Computed values

tetragonal lead dioxide (space group No. 141) | PBEsol | volume: 16.1 Å3/atom [expt.: PbO2 (P42/mnm): volume 13.88 Å³/atom (diffraction)]
CuCoP (space group F-43m) | r²SCAN | volume: 12.1 Å3/atom